First-principles data

Within DFT (r2SCAN), BaAl2Te4 (space group I422) is found to have a computed minimum direct band gap of 2.119 eV.
Y2Si2O7 (space group Fd-3m) was studied in r2SCAN0+SOC, where its computed minimum direct band gap equals 8.048 eV.
Cd2Zn5S7 (space group R3m) was studied in HSE12s, where its computed minimum direct band gap equals 2.681 eV.
β-beryllia (-1% [110] uniaxial strain) was studied in hybrid DFT (HSE06), where its computed minimum direct band gap equals 9.262 eV, its strain-induced change in total energy equals 0.807 meV atom⁻¹ and its σ_uniaxial (tensile > 0) equals -3.649 GPa. Experimentally, unstrained BeO (wurtzite, P63mc) has a band gap of 10.6 eV.
Mg2BeS3 (space group Cc) (shear strain of +1.5% between the [010] and [001] directions) was studied in hybrid DFT (HSE06), where its computed minimum direct band gap equals 4.631 eV.
Within DD-PBE0, Sr2YAgSe4 (space group P2/m) is found to have a computed minimum direct band gap of 2.342 eV.
chalcopyrite GaP0.5As0.5 was studied in PBE0, where its computed minimum direct band gap equals 2.640 eV. Measurements on GaP0.5As0.5 (alloy, F-43m) find a smallest direct gap of 2.04 eV (polycrystal, 1e+17 carriers per cm³, 300 K, electroreflectance).
Within DFT (r2SCAN), Ca2CdO3 (space group P-3m1) (fixed Ca2MgO3 cell) is found to have a computed minimum direct band gap of 3.841 eV.
ordered Sr0.5Ca0.5Se3 (space group P-4) was studied in HISS+SOC, where its computed minimum direct band gap equals 2.440 eV.
Ba2Sr2P2O (space group I4/mmm) was studied in hybrid DFT (HSE06), where its computed minimum direct band gap equals 1.255 eV.
Fr2CuAgTiS4 (space group C222) (+1% [010] uniaxial strain) was studied in hybrid DFT (HSE06), where its computed minimum direct band gap equals 3.138 eV.
LiRhSe2 (space group P-3m1) was studied in hybrid DFT (HSE06), where its computed minimum direct band gap equals 1.583 eV.
Rb2NaInI4 (space group P2/m) (+0.75% (100) biaxial strain) was studied in PBE0, where its computed minimum direct band gap equals 4.270 eV.
LiZrRuP (space group F-43m) was studied in MN12-SX, where its computed minimum direct band gap equals 2.590 eV.
Ba4CaTe5 (space group I4/mmm) (+2.4% biaxial strain in the (110) plane, other dimensions held) was studied in hybrid DFT (HSE06), where its computed minimum direct band gap equals 2.345 eV, its strain-induced change in total energy equals 11.36 meV atom⁻¹ and its half-trace of the in-plane stress tensor (compression negative) equals 1.694 GPa.
MgBeZn2O4 (space group I-42m) was studied in LDA (VWN), where its computed minimum direct band gap equals 2.191 eV.